DFT results

r²SCAN run on CeCoGa5 (space group P4/mmm) finished: calculated band gap = 0.00 eV
r²SCAN+rVV10 run on Fe3Co3Si2 (iron cobalt silicide) (space group P-4m2, #115) finished: cell volume per atom = 10.8 Å³ per atom
the RPA on formation and cohesion (on PBEsol's orbitals) run on BaSrBi intermetallic (space group I4/mmm, #139) finished: random-phase-approximation (RPA) formation energy = -0.95 eV/atom, atomisation energy per atom within the random phase approximation (RPA) = 2.87 eV/atom
r²SCAN+U run on vanadium(IV) oxide (VO2) (space group Im-3m, #229) finished: cell volume per atom = 27.1 Å³ per atom; vs experimental value: VO2 (P21/c): volume = 9.79 Å³/atom (diffraction)
PBEsol+U run on AlU3O12H6 (space group R-3, #148) (remark: with a line 100% as strong at 511 cm⁻¹) finished: phonon frequency with the largest IR intensity = 3303 cm-1
HSE run on Li3MgCd2P3 (space group P3m1) finished: calculated band gap = 1.87 eV
HSE run on boron fluoride oxide (BOF) (space group Cmc2_1, #36) finished: calculated band gap = 9.05 eV
r²SCAN run on LiCdP7 (lithium cadmium phosphide) (space group P321, #150) finished: mass density = 2.22 g cm⁻³, cohesive energy = 3.13 eV/atom